DFT results

DFT-r2SCAN gives GeC5 [P3m1] an E_f of 0.75 eV/atom.

DFT-PBEsol gives L12 Al3Sc [Pm-3m] an E_f of -0.48 eV/atom. Experimentally, Al3Sc (Pm-3m) has a formation enthalpy of -174 kJ/mol, or -0.451 eV/atom (L12 ordered cubic, 300 K).

DFT-PBEsol predicts that LaGa2 [P6/mmm] has an E_f of -0.73 eV/atom. Experimentally, it has a formation enthalpy of -0.717 eV per atom (give or take 0.025, by direct synthesis calorimetry).

DFT-PBE gives ordered PdGe0.25Si0.75 [R3] (remark: doubtful: it includes the strain energy of another functional's geometry) an E_f of -0.34 eV/atom.

MACE-MPA-0 (machine-learned potential) predicts that Nb2CAs MAX phase has an E_f of -0.65 eV/atom.

PBE+D3(BJ) gives ordered W0.25Mo0.75Te2 [Pm] an E_f of -0.22 eV/atom.

PET-OMat-S (machine-learned potential) predicts that Ga5Sb4Bi [Cm] has an E_f of -0.10 eV/atom.

DFT-r2SCAN gives InPd2Sr2 [C2/c] an E_f of -0.72 eV/atom.

DFT (LDA) predicts that Zn5CdTe6 [C222] has an E_f of -0.26 eV/atom.

DFT-PBEsol predicts that AlScIn2O6 [P-6m2] has an E_f of -2.47 eV/atom.

PET-MAD-S 1.6+D3(BJ) (machine-learned potential) gives BiLiBr4 [R-3m] an E_f of -0.98 eV/atom.

DFT (LDA) gives Mo3ZrSe5Te3 [P3m1] (remark: doubtful: it includes the strain energy of another functional's geometry) an E_f of -0.52 eV/atom.

DFT-PBEsol predicts that AgAs2 [I4/mcm] (remark: doubtful: it includes the strain energy of another functional's geometry) has an E_f of 0.27 eV/atom.

WC predicts that Ti2YLaO6 [Pm] (remark: doubtful: it includes the strain energy of another functional's geometry) has an E_f of -3.10 eV/atom.

SevenNet-0 (machine-learned potential) gives Cu2SnF6 [P-31m] an E_f of -1.77 eV/atom.

LAK gives AlCoRhTi [Pmmm] (remark: doubtful: it includes the strain energy of another functional's geometry) an E_f of -0.69 eV/atom.

PET-OMAD-S (machine-learned potential) gives TaNbN2 [P-3m1] an E_f of -1.31 eV/atom.

PET-OMat-S (machine-learned potential) predicts that MgMn6Sn6 [P6/mmm] has an E_f of -0.03 eV/atom.

DFT-PBEsol predicts that Ge2ZrSiN4 [I-4] has an E_f of -0.31 eV/atom.

PET-OMat-S (machine-learned potential) predicts that SnSSe [Imma] has an E_f of -0.36 eV/atom.

PET-MAD-S 1.6 (machine-learned potential) predicts that SnSiC2 [I-42d] has an E_f of 0.25 eV/atom.

revPBE predicts that Hf3Fe6Sn2C [P-3m1] (remark: doubtful: it includes the strain energy of another functional's geometry) has an E_f of 0.33 eV/atom.

PET-OMat-S (machine-learned potential) predicts that Sn2SiGe3 [Cm] has an E_f of 0.06 eV/atom.

SevenNet-0 (machine-learned potential) predicts that CaF2 [Fm-3m] has an E_f of -3.90 eV/atom. In experiments on it, the formation enthalpy is -1228 kJ/mol (fluorite, 298.15 K).

PBE+U gives Mn2CaAs2O8 [R-3] an E_f of -2.12 eV/atom.

DFT-PBEsol gives Ga3In2NAs4 [R3m] an E_f of -0.16 eV/atom.

AM05 gives MoTa3C4 [Pm-3m] an E_f of -0.50 eV/atom.

DFT-PBE predicts that ordered Al0.5Ga1.5O3 [Pm] (remark: doubtful: it includes the strain energy of another functional's geometry) has an E_f of -1.92 eV/atom.

DFT-PBEsol gives SnEuSb2 [P3m1] an E_f of -0.12 eV/atom.

DFT-PBE predicts that Sc4InN5 [C2/m] (remark: doubtful: it includes the strain energy of another functional's geometry) has an E_f of -1.65 eV/atom.

LAK predicts that Sn3S4Se2 [P3m1] (remark: doubtful: it includes the strain energy of another functional's geometry) has an E_f of -0.43 eV/atom.

PET-OMAD-S (machine-learned potential) predicts that Ag3Sn [Pm-3m] has an E_f of -0.03 eV/atom. Measurements on Ag3Sn (Pmmn) find a formation enthalpy of -18.8 kJ/mol (extrapolated from measurements at 327 to 427 K, at 298 K, by electromotive force measurements).